| Compound | Symmetry | Case | Functional | Remark | Result | observed |
|---|---|---|---|---|---|---|
| Hf3GeO8 | Pmm2 | 12 GPa | PET-OMAD-S+D3(BJ) (machine-learned potential) | - | cell volume per atom 10.0 Å³ per atom | - |
| Hf3Zr | Pmm2 | 2 GPa | DFT (LDA) | - | cell volume per atom 20.7 Å³ per atom | - |
| MgCu2O3 | Cmc21 | - | DFT-PBE | - | E_form -1.19 eV atom⁻¹ | - |
| SbI3Cl8 | P-1 | under uniaxial strain of +1% in the [100] direction | r²SCAN+D3(BJ)-ATM | - | cell volume per atom 32.2 Å³ per atom | unstrained SbI3Cl8 (P-1): volume 31.29 Å³/atom (diffraction) |
| Be3B2O6 | P42/mnm | -3% axial strain along [100] at fixed cross-section | DFT-PBEsol | - | mean nearest-neighbour distance 1.525 Å; shortest O–neighbor distance in the first coordination shell 1.451 Å; longest O bond length in the first coordination shell 1.470 Å | - |
| GaAlNP | P3m1 | - | PET-OMat-S (machine-learned potential) | - | elastic tensor component C44 44.90 GPa; isotropic Poisson ratio (VRH) 0.280; calculated Vickers hardness (empirical relation) 7.777 GPa; longitudinal sound speed in the polycrystalline material 6.767 km s⁻¹; aggregate shear-wave velocity VS 3.740 km s⁻¹; Debye temperature from elastic wave velocities 492.6 K | - |
| Hf3W3Zr2C4 | P3m1 | (0001) plane strained biaxially by +3.6% | DFT (LDA) | - | density of states within about 0.4 eV of the Fermi energy 0.709 states/eV per atom | - |
| Nb2CuAl | Pmmm | +2% biaxial strain in the (001) plane | DFT-PBEsol | doubtful | energy relative to the unstrained structure 8.550 meV per atom | - |
| CdCl2-type MgCl2 | - | - | DFT (LDA) | - | computed minimum direct band gap 5.165 eV | band gap 9.2 eV |
| RuRhBr6 | P-31m | - | PBE+D3(BJ) | - | E_form -0.53 eV atom⁻¹ | - |
| B1 RbF | - | - | DFT (r2SCAN) | without LO-TO splitting | highest Γ-point phonon frequency 160 cm^-1 | highest zone-centre phonon 156 cm⁻¹ (far-infrared reflection) |
| WMoTe4 | P-3m1 | (0001) plane strained biaxially by +0.8% | HSE06@PBE | - | computed minimum direct band gap 1.381 eV | - |
| Y6AuCd | Pm-3 | 6 GPa | DFT-PBE | - | computed electronic band gap 0.00 eV | - |
| ScAlGaN3 | C2/c | - | DFT-PBE | - | static relative permittivity 61.2 | - |
| NiO2 | R-3m | started as C2/m | DFT (LDA) | - | relative energy E_rel (reference: I4/m structure) -22.48 meV per atom | - |
| Mg2MoC2F | P-6m2 | at the lattice parameters of Mg2MoN2F | DFT-PBEsol | - | mean nearest-neighbour distance 2.007 Å; C-site bond length averaged over the 6 nearest neighbours 2.134 Å | - |
| ZnSiN2 | R3m | (0001) plane strained biaxially by +0.5% | DFT-PBE | - | a 3.101 Å; cell parameter along the c axis 15.65 Å; calculated density 4.642 g/cm3; mean nearest-neighbour distance 1.794 Å; shortest Si–neighbor distance in the first coordination shell 1.660 Å; longest Si bond length in the first coordination shell 1.660 Å | - |
| Al6AsP2Sb3 | Cm | - | rSCAN | - | hole conductivity effective mass (directional harmonic mean) 0.235 m0 | - |
| IrNi2Si6 | Immm | - | PET-OMat-S (machine-learned potential) | - | cell volume per atom 14.0 Å³ per atom | - |
| MgPbZnS3 | P3m1 | at the lattice parameters of MgCdZnS3 | HSE03 | - | computed electronic band gap 0.82 eV | - |
| GeSiO4 | Cmmm | (100) plane strained biaxially by +2% | DFT-PBEsol | - | min. optical phonon freq. at Γ (imag. as negative) 190.2 cm^-1; mean high-frequency relative permittivity 4.032 | - |
| YLuSe2F2 | R-3m | +1.6% (0001) biaxial strain, out-of-plane dimension fixed | DFT-PBEsol | - | electron effective mass m* 0.53 m0 | - |
| MgZn2O3 | C2 | C2 ordered phase, 56% dissimilar pairs | DFT-PBE | - | a 10.30 Å; length of lattice vector b 4.628 Å; cell parameter along the c axis 6.523 Å; calculated density 4.566 g/cm3; mean nearest-neighbour distance 1.991 Å; β (conventional cell) 108.1 degrees | - |
| B6N5As | Cm | - | DFT (r2SCAN) | - | electron effective mass m* 0.44 m0 | - |